Computed values

ordered CdS0.4Te0.6 in Imm2, No. 44; r2SCAN meta-GGA; lattice parameter a: 4.443 Å; lattice parameter b: 22.35 Å; unit cell dimension c: 6.224 Å
ordered Cs0.2K0.8H in C2/m, No. 12; HSE06 hybrid DFT; lattice parameter a: 13.67 Å; lattice parameter b: 4.106 Å; unit cell dimension c: 10.15 Å; density: 1.966 g/cm³; average nearest-neighbor distance: 2.805 Å; conventional unit cell angle β: 119.3 °
Ti3AlB4 in Pmmm, In substituting for Al, 1 in 4; r2SCAN meta-GGA; lattice parameter a: 3.037 Å; lattice parameter b: 3.297 Å; unit cell dimension c: 8.342 Å; doped-site bond distance d_avg, averaged over the 2 nearest neighbours: 2.459 Å; relative variation of the volume per atom: 1.802 %
CHf3N2Nb in Imm2, No. 44; r2SCAN meta-GGA; lattice parameter a: 4.445 Å; lattice parameter b: 4.559 Å; unit cell dimension c: 9.121 Å
NiRh2O4 in I41/amd, Br substituting for O, 1 in 16; DFT (PBEsol); lattice parameter a: 6.048 Å; unit cell dimension c: 8.468 Å; doped-site bond distance d_avg, averaged over the 4 nearest neighbours: 2.438 Å; relative variation of the volume per atom: 3.681 %
1T-NbS2 in P-3m1; r²SCAN+D3(BJ); lattice parameter a: 3.370 Å; unit cell dimension c: 5.881 Å [experiment: NbS2 (P-3m1): a = 3.42, c = 5.938 Å (film, 293 K, synchrotron powder XRD)]
ordered In0.5Ga0.5As0.875Sb0.125 in Pm, No. 6; r2SCAN meta-GGA; lattice parameter a: 7.279 Å; lattice parameter b: 4.192 Å; unit cell dimension c: 13.83 Å
Ag4BiSn in F-43m, No. 216, substitutional In impurity at the Bi site, 1 in every 4 substituted; r2SCAN meta-GGA; lattice parameter a: 7.944 Å; doped-site bond distance d_avg, averaged over the 16 nearest neighbours: 3.308 Å; relative variation of the volume per atom: -1.411 %
S2SnSr in Pmc21, No. 26, substitutional Br impurity at the S site (next to 4 Sn and 2 Sr), 1 in every 16 substituted; DFT (PBEsol); lattice parameter a: 4.190 Å; lattice parameter b: 4.184 Å; unit cell dimension c: 11.86 Å; doped-site bond distance d_avg, averaged over the 6 nearest neighbours: 3.150 Å; relative variation of the volume per atom: 1.389 %
La2Ru3Ni in R-3m; r2SCAN meta-GGA; lattice parameter a: 5.302 Å; unit cell dimension c: 13.45 Å
ordered Mg0.5Hg0.25Zn0.25Te in P-4m2, No. 115, substitutional Li impurity at the Hg site, 1 in every 4 substituted; r2SCAN meta-GGA; lattice parameter a: 4.510 Å; unit cell dimension c: 12.80 Å; doped-site bond distance d_avg, averaged over the 4 nearest neighbours: 2.721 Å; relative variation of the volume per atom: -1.128 %
ordered Cd0.4Hg0.6S0.6Se0.4 in Imm2, No. 44; r2SCAN meta-GGA; lattice parameter a: 4.257 Å; lattice parameter b: 4.261 Å; unit cell dimension c: 29.91 Å
arsenic(III) oxide (As2O3), substitutional Ge impurity at the As site (site 2 of 2) in a sheet, 1 in every 8 substituted; HSE06 hybrid DFT; lattice parameter a: 4.694 Å; lattice parameter b: 8.318 Å; thickness t measured between outermost atomic centres: 2.162 Å; doped-site bond distance d_avg, averaged over the 3 nearest neighbours: 1.786 Å; relative change in area per atom: 1.062 %
GdInPd in P-62m, No. 189; DFT (PBEsol); lattice parameter a: 7.588 Å; unit cell dimension c: 3.887 Å; density: 9.729 g/cm³; average nearest-neighbor distance: 2.862 Å; closest atom–atom distance: 2.751 Å [experiment: a = 7.649, c = 3.886 Å (Fe2P type)]
ordered Si0.5Ge0.25Sn0.25 in P3m1, No. 156; r2SCAN meta-GGA; lattice parameter a: 4.089 Å; unit cell dimension c: 20.07 Å
In2SeSn in I-42d, No. 122; r2SCAN meta-GGA; lattice parameter a: 6.380 Å; unit cell dimension c: 13.04 Å; density: 5.350 g/cm³; average nearest-neighbor distance: 2.779 Å; closest atom–atom distance: 2.776 Å